C2 Co4 Rh1 Ru1 Sc2 in #139 was studied in SOGGA, where its mean density of states in a window of roughly ±0.2 eV centred on E_F equals 0.572 states/eV per atom, its spin polarization around the Fermi energy equals -44.33 % and its maximum atom-resolved spin moment equals 0.284 μ_B.
Within LAK, Cr5 Ga2 Ti1 in #115 (+3% uniaxial strain along [100]) is found to have a mean density of states in a window of roughly ±0.2 eV centred on E_F of 0.619 states/eV per atom.
Np in #129 was studied in PBEsol, where its mean density of states in a window of roughly ±0.2 eV centred on E_F equals 2.075 states/eV per atom, its mean Fermi velocity ⟨v_F⟩ equals 2.218 10⁵ m/s, its shear modulus (VRH average) equals 98.28 GPa, its Hill-averaged Young's modulus equals 254.9 GPa, its relative total energy (Pnma phase taken as zero) equals 87.26 meV/atom and its polycrystalline Poisson's ratio ν (Hill average) equals 0.297. In experiments on Np (Pnma), the shear modulus is 82.8 GPa (polycrystal, 298 K, ultrasonic pulse overlap), the Young's modulus is 200 GPa (polycrystal, 298 K, From ultrasonic longitudinal and shear speeds) and the Poisson's ratio is 0.22 (polycrystal, 298 K, From ultrasonic longitudinal and shear speeds).
Within r2SCAN, Ce4 N4 Pd1 Pt1 in #65 is found to have a mean density of states in a window of roughly ±0.2 eV centred on E_F of 1.435 states/eV per atom.